Calculated properties

[LDA] VSiC2 (space group P63mc): near-Fermi-level density of states (DOS, window half-width ≈ 0.2 eV) = 0.519 states/eV per atom
[GGA-PBEsol] L12 Fe3Pt (space group No. 221): near-Fermi-level density of states (DOS, window half-width ≈ 0.2 eV) = 1.096 states/eV per atom, average electron speed at the Fermi level = 3.157 10⁵ m/s, degree of spin polarisation around E_F = -63.61 %, largest single-site spin moment (m_max) = 2.785 μ_B; vs experimental value: ordered moment = 2.7 μB (for Fe)